Calculated properties

Calculations on Ga2 Mn1 Ru3 (space group No. 65) with r²SCAN yield an average volume per atom of 13.4 A^3/atom.
Calculations on Ag2 La1 Sc2 (space group No. 127) with r²SCAN yield an average volume per atom of 22.8 A^3/atom.
With r²SCAN+rVV10, we obtain for C20H14OS (space group P21/m) an average volume per atom of 9.7 A^3/atom.
With r²SCAN, we obtain for Al2 In1 Pd5 (space group No. 139) an average volume per atom of 15.1 A^3/atom.
With r²SCAN+U, we obtain for Ba2 Cs1 Np1 O5 (space group No. 71) an average volume per atom of 20.2 A^3/atom.
Calculations on Hf2 N3 Na1 (space group No. 63) with r²SCAN yield an average volume per atom of 14.5 A^3/atom.
Calculations on Hf2TiNi3PdAs4 (space group Pm) with r²SCAN yield an average volume per atom of 15.8 A^3/atom.
Calculations on Al1 Cr1 O4 (space group No. 65) with r²SCAN+U yield an average volume per atom of 9.1 A^3/atom.
With r²SCAN, we obtain for Li6 N4 Os1 (space group No. 137) an average volume per atom of 9.8 A^3/atom.
Calculations on ZnCrSnF6 (space group Cc) with r²SCAN+U yield an average volume per atom of 15.4 A^3/atom.
With r²SCAN, we obtain for P3 Tc2 (space group No. 12) an average volume per atom of 14.3 A^3/atom.
With r²SCAN, we obtain for Co1 Mo4 Nb5 (space group No. 123) an average volume per atom of 16.3 A^3/atom.
Calculations on Dy2ZrS5 (space group Pnma) with r²SCAN yield an average volume per atom of 20.3 A^3/atom.
Calculations on MgNi3Ga2 (space group P63/mmc) with r²SCAN yield an average volume per atom of 12.9 A^3/atom.
With r²SCAN+U, we obtain for LaTiO3 (space group R-3c) an average volume per atom of 12.5 A^3/atom. In the lab, LaTiO3 (Pm-3m) shows a volume of 12.05 Å³/atom (diffraction).
With r²SCAN, we obtain for Al4 Ca1 Lu1 Ni2 (space group No. 38) an average volume per atom of 17.5 A^3/atom.
With r²SCAN, we obtain for Na2TlGdO4 (space group Fmmm) an average volume per atom of 13.8 A^3/atom.
Calculations on C4 Gd4 Ni13 (space group No. 65) with r²SCAN yield an average volume per atom of 12.8 A^3/atom.
Calculations on Mn2 Nb1 O9 Sr3 (space group No. 164) with r²SCAN+U yield an average volume per atom of 12.0 A^3/atom.
With r²SCAN, we obtain for MgNi5As3 (space group Cmcm) an average volume per atom of 14.3 A^3/atom.
With r²SCAN+rVV10, we obtain for Bi1 La4 O1 Sn1 (space group No. 63) an average volume per atom of 29.6 A^3/atom.
With r²SCAN, we obtain for O3 Os1 Sr1 (space group No. 12) an average volume per atom of 15.3 A^3/atom.
Calculations on Au4 Ca2 Zn5 (space group No. 69) with r²SCAN yield an average volume per atom of 19.3 A^3/atom.
Calculations on Ag2 Au5 In1 Zn2 (space group No. 127) with r²SCAN yield an average volume per atom of 17.9 A^3/atom.